Simulation summary

Ba2PbS4Sn (P21, no. 4) by LDA => average volume per atom 28 Å^3/atom
Mg2O3Zn (P-3m1, no. 164) by SevenNet-0 (machine-learned potential) => average volume per atom 10 Å^3/atom
MoSe4W (Pmma, no. 51) by PET-OMat-S+D3(BJ) (machine-learned potential) => average volume per atom 20 Å^3/atom
CdSe2Zn (P3m1, no. 156) by PBEsol => average volume per atom 25 Å^3/atom
ZrTiGe2Si2 (F222) by r2SCAN => average volume per atom 16 Å^3/atom
CdHgSTe (P3m1, no. 156) by PET-OMat-S+D3(BJ) (machine-learned potential) => average volume per atom 30 Å^3/atom
zincblende gallium monoarsenide (F-43m, no. 216) by PBEsol => average volume per atom 23 Å^3/atom [expt.: volume 22.59 Å³/atom (diffraction)]
Bi2Sb2SeTe5 (Pm, no. 6) by PBE+D3(BJ) => average volume per atom 32 Å^3/atom
SSeSn (C2/m, no. 12) by PET-OMat-S+D3(BJ) (machine-learned potential) => average volume per atom 24 Å^3/atom
silicon(IV) oxide (SiO2) (P6222, no. 180) by PBE+D3 => average volume per atom 14 Å^3/atom [expt.: volume 13.23 Å³/atom (diffraction)]
PtSiZr (F-43m, no. 216) by PET-OMat-S+D3(BJ) (machine-learned potential) => average volume per atom 19 Å^3/atom [expt.: PtSiZr (Pnma): volume 16.17 Å³/atom (295 K, diffraction)]
GeSi3Ti2 (C2, no. 5) by PBE => average volume per atom 15 Å^3/atom
O8PbS2Sr (Pmc21, no. 26) by MACE-MPA-0 (machine-learned potential) => average volume per atom 14 Å^3/atom
AsIn3NP (P3m1, no. 156) by MACE-MPA-0 (machine-learned potential) => average volume per atom 24 Å^3/atom
GdInN2 (R-3m, no. 166) by PET-OMat-S (machine-learned potential) => average volume per atom 14 Å^3/atom
NiSSe (P21/c, no. 14) by PET-OMat-S (machine-learned potential) => average volume per atom 16 Å^3/atom
CuS2Sn (P4mm, no. 99) by rev-vdW-DF2 => average volume per atom 20 Å^3/atom
InAl2N3 (Cmc21) by PET-OMAD-S+D3(BJ) (machine-learned potential) => average volume per atom 12 Å^3/atom
α-AuTi3 (Pm-3m, no. 221) by PET-OMAD-S (machine-learned potential) => average volume per atom 16 Å^3/atom [expt.: volume 17.83 Å³/atom (diffraction)]
Bi2FeO6Sc (R3, no. 146) by PBEsol (remark: not the ground state) => average volume per atom 13 Å^3/atom
AlBGaN6Sc3 (Cm, no. 8) by MACE-MPA-0 (machine-learned potential) => average volume per atom 12 Å^3/atom
hexagonal WSi2 (P6222) by PET-OMat-S (machine-learned potential) => average volume per atom 14 Å^3/atom [expt.: WSi2 (I4/mmm): volume 13.48 Å³/atom (diffraction)]
Al3CdInMgS8 (R3m, no. 160) by r2SCAN => average volume per atom 20 Å^3/atom
cubic GeTe (Fm-3m) by PBEsol => average volume per atom 26 Å^3/atom [expt.: volume 27.27 Å³/atom (diffraction)]